Calculations on InGa3P3As (space group No. 8) ((001)-plane biaxial strain: -1%) with PET-OMat-S (machine-learned potential) yield a mean atomic volume of 23 Å³/atom.

Calculations on InSn (space group P63/mmc) (-0.5% biaxial strain in the (11-20) plane) with MACE-MPA-0 (machine-learned potential) yield a mean atomic volume of 30 Å³/atom.

With PBEsol, we obtain for CuPt-ordered InGaAs2 (space group R3m) (remark: without LO-TO splitting) a top zone-centre optical mode of 246 1/cm.

With PBE, we obtain for rammelsbergite (nickel diarsenide) a density of electronic states g(E) within roughly 0.2 eV on either side of the Fermi level of 0.394 states/eV per atom, a polarization-averaged intraband plasma energy of 4.441 eV and a direction-averaged resistivity scaling figure of merit (ρ0λ) of 13.79 10⁻¹⁶ Ω m².

With LDA, we obtain for PtSSe (space group P3m1) a formation energy from the elements of -0.4 eV atom⁻¹.

Calculations on Mn4SiGe3 (space group R3) (-3% biaxial strain in the (11-20) plane) with PBE yield a calculated band-gap energy of 0.0 eV.

Calculations on Rb2ZnPtCl6 (space group No. 164) with PBEsol (remark: doubtful: a missing or small moment may come from starting with too little spin, or none) yield a formation energy from the elements of -1.2 eV atom⁻¹.

Calculations on Sn4S2SeTe (space group No. 6) ((001)-plane biaxial strain: -1.5%) with HSE06@PBE yield a calculated Eg^dir of 1.084 eV.

Experiment gives BaF2 (Fm-3m) a volume of 19.86 Å³/atom (diffraction). Calculations on cubic barium fluoride with PBEsol yield a mean atomic volume of 20 Å³/atom.

With LDA (VWN), we obtain for Ti2MoN3 (space group No. 164) a density of electronic states g(E) within roughly 0.2 eV on either side of the Fermi level of 0.508 states/eV per atom.

Calculations on delta-WN (space group P-6m2) (+3% biaxial strain in the (0001) plane) with PBE (remark: without LO-TO splitting) yield a top zone-centre optical mode of 433 1/cm.

Calculations on a free-standing 2D crystal of TiZrNTe2 with PBE (remark: doubtful) yield a work function of 4.3 eV.

With PET-MAD-S 1.6+D3(BJ) (machine-learned potential), we obtain for In2TeSe (space group R3m) a mean atomic volume of 32 Å³/atom.

Calculations on BaSrHf2O6 (space group Imm2) with r²SCAN (remark: doubtful) yield an orientationally averaged effective hole mass (harmonic average) of 2.158 m0.

As measured, VB2 (P6/mmm) at ambient pressure has a volume of 7.82 Å³/atom (diffraction). With MS2, we obtain for hexagonal vanadium diboride (at 16 gigapascals) a mean atomic volume of 7 Å³/atom.

Calculations on Mn2SSe (space group No. 12) with WC+SOC yield a largest single-site spin moment (m_max) of 4.070 Bohr magnetons.